First-principles data

P₂O₃S₂ (space group R3, no. 146) (gap: G0W0) was studied in the Bethe-Salpeter equation (on r2SCAN's bands), where its BSE-calculated electron–hole binding energy of the lowest-lying spin-singlet exciton equals 1.064 eV, its first bright exciton energy above S_1 equals 137 meV, its energy of the first non-dark singlet exciton relative to the lowest singlet equals 38 meV, its total oscillator strength of the lowest bright exciton equals 0.29 per nm³, its lowest bright exciton oscillator strength for optimally polarised light equals 0.4 per nm³ and its exciton singlet–triplet splitting equals 604.0 meV.
Within r²SCAN, Ca3Al2Ge2 (space group Immm) is found to have a net magnetization of 0.0 μ_B/atom.
CuN₃ (copper(I) azide) (space group I4₁/amd, no. 141) was studied in an independent-particle absorption spectrum (r2SCAN, shifted to HSE06's gap), where its optical anisotropy Δn (589 nm) equals 1.240, its refractive index at 589 nm equals 2.56 and its calculated optical absorption edge minus bandgap equals 0.06 eV.
Within HSE, Li2HgI4 (space group Pmm2) is found to have a net magnetization of 0.0 μ_B/atom.
Within r²SCAN, γ′-vanadium(V) oxide is found to have an electronic contribution to the dielectric constant of 5.44, a lowest optical phonon frequency of -215 cm-1, a maximum zone-center phonon frequency with LO-TO splitting of 1091 cm-1, a largest principal refractive index of 2.66 and a maximum principal value of the vanadium Born effective charge tensor of 10.96 e. Experiment gives V2O5 (Pmmn) an electronic permittivity of 4.
Within r2SCAN's bands fitted to HSE06's (with spin-orbit coupling), K2NaCu3As2 (space group R-3m) (temperature: 600, bands: hse06, doping: 20) is found to have a HSE06+SOC band gap of the bands used (negative for band overlap) of 1.74 eV.
Within r2SCAN+rVV10, BaSiF6 (space group R-3m) is found to have an atomic volume of 13 Å^3/atom. In experiments on it, the volume is 13.08 Å³/atom (diffraction).
Y₂NS (space group R-3m, no. 166) was studied in r²SCAN, where its unscreened plasma frequency ω_p from the r²SCAN functional equals 4.50 eV, its electrical resistivity of a square nanowire 8 nm wide at 300 K (r2SCAN) equals 47.8 μΩ-cm, its phonon-limited resistivity at 77 K from the Ziman formula (r2SCAN) equals 3.10 μΩ-cm, its temperature coefficient of the phonon-limited resistivity at 300 K in r2SCAN equals 0.404 % per K, its Drude relaxation time at 300 K (r2SCAN) equals 7.7 fs and its ratio of the largest to the smallest principal resistivity calculated with r2SCAN equals 1.3.
Within r²SCAN, Bi6MoO12 (space group R-3) is found to have an atomic volume of 15 Å^3/atom.
Within r²SCAN, Ca3ErGa2 (space group P21/m) is found to have an atomic volume of 28 Å^3/atom.
Ba2AgO (space group Cmme) was studied in r2SCAN+rVV10, where its calculated E_g equals 0.0 eV.
Within HSE, PtRbCsC₂ (space group P-3m1, no. 164) is found to have a calculated minimum direct band gap of 1.87 eV.